PBE0@PBE run on trigonal ordered WS0.25Se1.75 (P3m1), +2.4% equibiaxial strain in (0001), other strain components zero (remark: doubtful: the step to a band edge, which was taken from another method's bands, may not hold here) finished: calculated E_g = 1.63 eV
HSE06@PBE run on trigonal ordered AlSe0.75S0.25 (P3m1) finished: calculated E_g = 1.89 eV
LAK run on rock-salt niobium(IV) carbide, lattice fixed to that of NbN finished: calculated E_g = 0.00 eV [experimental value: unstrained NbC (Fm-3m): band gap 0 eV (a metal, no gap)]
PBEsol run on tetragonal MnFe3N (P4/mmm), sheared by +4.5% between the [001] and [110] axes finished: calculated E_g = 0.00 eV
HSE06@PBE run on Zn2SSe (P3m1), +2.25% biaxial strain in the (0001) plane, other dimensions held finished: calculated E_g = 2.42 eV
r2SCAN+D3(BJ) run on trigonal AlPN2 (P3m1) finished: calculated E_g = 0.00 eV
HSE06@PBE run on trigonal MgCd2O3 (P-3m1), -1% equibiaxial strain in (0001) finished: calculated E_g = 1.88 eV
PBEsol run on tetragonal TlNaNiF4 (I4mm) (remark: doubtful) finished: calculated E_g = 0.61 eV
HSEsol run on HfZrGe2O8 (Cm), on the lattice of HfZrTi2O8 finished: calculated E_g = 5.12 eV
LDA run on Al2Se2ClBr (Pmm2) finished: calculated E_g = 1.10 eV
HSE06@PBE run on Ga3P2As (P3m1), +4.5% shear strain between [11-20] and [0001] finished: calculated E_g = 1.75 eV
HSE06@PBE run on monoclinic ordered Hf0.5Zr0.5O2 (P21) finished: calculated E_g = 6.05 eV
PBE run on rhombohedral RuCo3Si4 (R3), -2% equibiaxial strain in (0001) finished: calculated E_g = 0.00 eV
vdW-DF-cx run on orthorhombic ordered Ge0.625Si0.375 (Pmm2), uniaxial [100] strain of +0.75% finished: calculated E_g = 0.41 eV
r2SCANh run on β-trisilicon tetranitride (P63/m) finished: calculated E_g = 5.78 eV [experimental value: Si3N4 (amorphous): band gap 5.0 eV (stoichiometric)]
PBE run on HgZnSeTe (R3m), -2% uniaxial strain along [0001] finished: calculated E_g = 0.00 eV
HSE06@PBE run on SnAsBr (P3m1) finished: calculated E_g = 0.78 eV
HSE06@PBE run on orthorhombic Ta2O5 (tantalum(V) oxide) (Pmmn) finished: calculated E_g = 4.09 eV [experimental value: Ta2O5 (phase not stated): band gap 4.0 eV (approximate)]
PBE+D3(BJ) run on trigonal Rb3BrI2 (P-3m1), lattice fixed to that of K3BrI2 finished: calculated E_g = 4.01 eV
B3LYP run on trigonal Pb3S2Se (P-3m1) finished: calculated E_g = 1.53 eV
r2SCAN+D3(BJ)-ATM run on CsCd4As3 (R-3m) finished: calculated E_g = 0.00 eV
GFN1-xTB (tight binding) run on trigonal ordered Ge0.125Si0.875C (P3m1) finished: calculated E_g = 2.24 eV
revPBE run on trigonal WTi2CrN4 (P-3m1) (remark: not the ground state) finished: calculated E_g = 0.00 eV
r2SCAN run on V3Mn (Cmmm), -1.2% uniaxial strain along [001] finished: calculated E_g = 0.00 eV
optB88-vdW run on monoclinic Nb3W3C2N4 (Cm), +2.25% equibiaxial strain in (001), other strain components zero finished: calculated E_g = 0.00 eV
PBE run on Ta3NbC4 (C2/m), -0.5% uniaxial strain along [001] finished: calculated E_g = 0.00 eV
GW (G₀W₀@PBE) run on trigonal InAl2P3 (P3m1), -2.4% equibiaxial strain in (0001) finished: calculated E_g = 1.61 eV
HSE06@PBE run on LiZnPO4 (I-4), +1% uniaxial strain along [001] finished: calculated E_g = 6.17 eV
HSE06@PBE run on M'-yttrium orthotantalate finished: calculated E_g = 5.94 eV [experimental value: optical gap 5.1 eV (at an unstated temperature, from absorption and luminescence, on a powder)]
HSE06@PBE run on beta-germanium(IV) nitride (P63/m) finished: calculated E_g = 3.30 eV
SCAN run on MoS2 (molybdenum(IV) sulfide), 2D slab, uniaxial strain of +1% in the sheet plane, transverse to the shortest primitive vector finished: calculated E_g = 1.66 eV
PBE run on rhombohedral Ru2CoAgAl4 (R-3m) finished: calculated E_g = 0.00 eV